LuCuNiGe2 (P4/nmm) by GGA-PBE => largest spin moment on one atom 0.000 μB
TaVS5 (Pm) by GGA-PBEsol => density of states within about 0.2 eV of the Fermi level 0.499 states/eV per atom
B2 ScCu by PET-OMAD-S (machine-learned potential) => longitudinal speed of sound in a polycrystal 5.152 km/s, transverse speed of sound in a polycrystal 2.734 km/s, elastic Debye temperature 357.1 K
ordered Ga0.5Al0.5N (P3m1) by GLLB-SC => hole mass (harmonic mean over directions) 0.684 m_e
PbSi2C3 (Imm2), uniaxially strained by +0.8% along [010] by GGA-PBE => lattice constant a 3.278 Å, lattice constant b 9.992 Å, lattice constant c 4.692 Å, density 6.469 g/cm³, mean distance to the nearest neighbour 1.956 Å, shortest distance from C to its first shell of neighbours 1.890 Å
LaAlO3 (Imma) by GGA-PBE => lattice constant a 5.396 Å, lattice constant b 7.622 Å, lattice constant c 5.419 Å, density 6.374 g/cm³, mean distance to the nearest neighbour 2.030 Å, shortest distance from Al to another atom 1.921 Å; vs lab value: LaAlO3 (pseudocubic perovskite, R-3c): density 6.51 g/cm³ (single crystal, 298 K)
ordered Cd0.2Zn0.8S (R3m) by GGA-PBEsol (remark: without LO-TO splitting) => highest zone-center phonon 345 cm⁻¹
TiRh2Al (P4/mmm) by MACE-MPA-0 (machine-learned potential) => volume 14.2 Å³ per atom
face-centered cubic Ru by GGA-PBEsol => volume 13.4 Å³ per atom; vs lab value: Ru (P63/mmc): volume 13.55 Å³/atom (diffraction)
ordered Hg0.5Zn0.5S0.5Se0.5 (R3m) by Stillinger-Weber (force field) => elastic constant C44 25.20 GPa, Poisson's ratio (Hill average) 0.334, longitudinal speed of sound in a polycrystal 3.942 km/s, transverse speed of sound in a polycrystal 1.966 km/s, elastic Debye temperature 228.4 K
Ag2HN (R3m) by r²SCAN => volume 13.3 Å³ per atom
PbCaRu2O6 (I-42m) by GGA-PBEsol => magnetic moment 0.28 μB per atom
In2SbBi (P4mm) by r2SCAN+rVV10 => volume 29.8 Å³ per atom
alpha-Co (P63/mmc), +3.6% isotropic strain within the (0001) plane by r²SCAN => volume 11.1 Å³ per atom; vs lab value: unstrained Co (P63/mmc): volume 11.08 Å³/atom (diffraction)
Cd3S2Se (P3m1) by DFT-LDA => formation energy -0.63 eV per atom
CoV2RuO6 (R3), -1% isotropic strain within the (0001) plane by MACE-MPA-0 (machine-learned potential) => energy relative to the unstrained cell 1.529 meV/atom, mean in-plane stress, positive in tension -2.355 GPa